First-principles data

1. ZrTa5C6 (C2/m): MACE-MPA-0 (machine-learned potential) cell volume per atom 11.4 Å3/atom
2. delafossite copper indium oxide (R-3m, rhombohedral): r2SCAN+SOC cell volume per atom 13.7 Å3/atom; vs measured: volume 13.60 Å³/atom (diffraction)
3. NbVO4 (Cmmm, orthorhombic): rSCAN (remark: doubtful: it includes the strain energy of another functional's geometry) ΔH_f -2.71 eV atom⁻¹
4. Ni2TiSrAs2 (R3m, rhombohedral): vdW-DF-cx DOS near E_F (about ±0.2 eV) 0.329 states/eV per atom
5. CuSnO2, sheet, +1.6% biaxial strain in its plane: PET-OMAD-S (machine-learned potential) (remark: without LO-TO splitting) ω_max(Γ) 514 1/cm
6. WTi2CN2 (P3m1, trigonal): DFT (PBEsol) cell volume per atom 9.7 Å3/atom
7. cubic magnesium stannide: PBE+D3(BJ) (remark: without LO-TO splitting) ω_max(Γ) 219 1/cm; vs measured: highest zone-centre phonon 221 cm⁻¹ (antifluorite, ceramic, 300 K, Raman spectroscopy)
8. ZnCd2S2Se (P3m1, trigonal): PET-OMAD-S (machine-learned potential) cell volume per atom 23.9 Å3/atom
9. Al4W9Ti3 (C2, monoclinic), +1.6% equibiaxial strain in (001): DFT (PBE) unit-cell edge length a 7.197 Å, b lattice parameter 7.217 Å, unit-cell parameter c 9.905 Å, density ρ 12.30 g/cm^3, mean nearest-neighbour distance 2.575 Å, distance from titanium to the closest atom in its first coordination shell 2.441 Å
10. 4H-SiC (P63mc), at 10 GPa: GW (G0W0 from PBE) calculated E_g 3.09 eV; vs measured: SiC (4H, P63mc) at ambient pressure: band gap 3.3 eV (approximate)
11. ordered Cd0.8Zn0.2Te (Imm2, orthorhombic), -3% equibiaxial strain in (001): DFT (PBE) reciprocal of the direction-averaged inverse hole effective mass 0.143 mₑ, strain energy E_s 8.574 meV per atom, average in-plane normal stress (+ tensile, − compressive) -1.349 GPa
12. InBN2 (P3m1, trigonal): DFT (PBEsol) (remark: doubtful: the gap is so narrow that the bands may be inverted) reciprocal of the direction-averaged inverse hole effective mass 0.190 mₑ
13. ScInO3 (P63/mmc, hexagonal): hybrid DFT (HSE06) calculated smallest direct gap 3.942 eV
14. AgCuCl2 (P-4m2, tetragonal): DFT (PBEsol) lowest optical phonon frequency at Γ (imaginary shown as negative) 24.34 1/cm
15. CoRuSi4 (P4/mmm, tetragonal): PET-OMat-S (machine-learned potential) (remark: without LO-TO splitting) ω_max(Γ) 343 1/cm
16. zinc-blende beryllium oxide: GW (G0W0 from PBE) calculated smallest direct gap 10.33 eV; vs measured: BeO (P63mc): band gap 10.59 eV (ground-state structure, not zinc-blende)
17. beta-Ge3N4 (P63/m): PBE+D3 (remark: doubtful: it includes the strain energy of another functional's geometry) ΔH_f -0.10 eV atom⁻¹; vs measured: Ge3N4 (phase not stated): formation enthalpy -61.9 kJ/mol (298 K)
18. Al8CuAg3 (C222, orthorhombic), +1.6% equibiaxial strain in (001): PET-OMAD-S (machine-learned potential) cell volume per atom 16.8 Å3/atom
19. ordered Cd0.5Hg0.5O (P4/mmm, tetragonal): DFT (PBE) DOS near E_F (about ±0.2 eV) 0.159 states/eV per atom, ⟨v_F⟩ 3.476 10⁵ m/s
20. Pd2EuGe2 (P4/nmm, tetragonal): revPBE magnetization M 1.42 μ_B/atom
21. HfMg2SiO6 (Cc, monoclinic): AM05 (remark: doubtful: it includes the strain energy of another functional's geometry) ΔH_f -2.92 eV atom⁻¹
22. HfSSe, sheet: PET-OMAD-S (machine-learned potential) ΔH_f -1.45 eV atom⁻¹
23. Pd4GeSi (P-6m2): DFT (LDA) DOS near E_F (about ±0.2 eV) 0.478 states/eV per atom
24. ordered PbS0.5Se0.25Te0.25 (P3m1, trigonal): DFT (LDA) reciprocal of the direction-averaged inverse hole effective mass 0.420 mₑ